Calculated properties

Calculations on NiF2 in P-3m1 with r²SCAN+U+rVV10 yield a cell volume per atom of 11.4 A^3/atom. In the lab, NiF2 (P42/mnm) shows a volume of 11.11 Å³/atom (diffraction). Calculations on Mg13TlPb5 in P4/mmm with r²SCAN yield a cell volume per atom of 25.8 A^3/atom. Calculations on Au2BiCs2 in #164 with r²SCAN yield a cell volume per atom of 40.4 A^3/atom. Calculations on Na2ZnP2O7 in P42/mnm with r²SCAN yield a cell volume per atom of 12.7 A^3/atom. As measured, it has a volume of 12.65 Å³/atom (diffraction). Calculations on Sr16Pb7TiO32 in P2/m with r²SCAN yield a cell volume per atom of 15.4 A^3/atom. Calculations on AsO2Y2 in #164 with r²SCAN yield a cell volume per atom of 17.6 A^3/atom. Calculations on BeNi3 in #123 (without spin polarization) with r²SCAN yield a cell volume per atom of 9.5 A^3/atom. With r²SCAN+rVV10, we obtain for CrO4Se2Y3 in #164 a cell volume per atom of 16.5 A^3/atom. Calculations on KPaF6 in P-31c with r²SCAN+rVV10 yield a cell volume per atom of 18.8 A^3/atom. With r²SCAN, we obtain for ClMgO2Sb in #14 (without spin polarization) a cell volume per atom of 17.1 A^3/atom. Calculations on chalcopyrite CuGaSe2 in I-42d with r²SCAN yield a cell volume per atom of 21.8 A^3/atom. In experiments on it, the volume is 21.76 Å³/atom (293 K, diffraction). Calculations on Ba3NiO4 in #161 with r²SCAN+U yield a cell volume per atom of 18.5 A^3/atom. With r²SCAN+rVV10, we obtain for As4Na4Ra2Sn in #169 a cell volume per atom of 31.1 A^3/atom. With r²SCAN, we obtain for LiTl2 in #139 a cell volume per atom of 24.1 A^3/atom. Calculations on BaCdS4Si in #82 with r²SCAN yield a cell volume per atom of 26.1 A^3/atom. With r²SCAN, we obtain for NSn2Ti6 in #164 a cell volume per atom of 16.1 A^3/atom.